Computed values

Fe3SnSi [R3m], under biaxial strain of -1% in the (0001) plane | PET-OMat-S (machine-learned potential) | volume 14 Å³/atom
In4Ga4SSe7 [P3m1], -1.5% biaxial strain in the (0001) plane | r2SCAN+D3(BJ) | volume 26 Å³/atom
MnAuAl4 [I422] | MACE-MPA-0 (machine-learned potential) | volume 16 Å³/atom
Cs2Pb2Br3I3 [Pmmm] | r2SCAN meta-GGA | volume 46 Å³/atom
CdHgTe2 [R3m], +4.5% uniaxial strain along [0001] | Stillinger-Weber (force field) | volume 34 Å³/atom
CdSnO2 [P4/nmm], at 2 GPa | optB88-vdW | volume 17 Å³/atom
hexagonal VSi2, under biaxial strain of -3% in the (10-10) plane | PET-OMat-S (machine-learned potential) | volume 12 Å³/atom; vs observed: unstrained VSi2 (P6422): volume 12.82 Å³/atom (diffraction)
Cu2VN2Br [P-6m2] | SevenNet-l3i5 (machine-learned potential) | volume 12 Å³/atom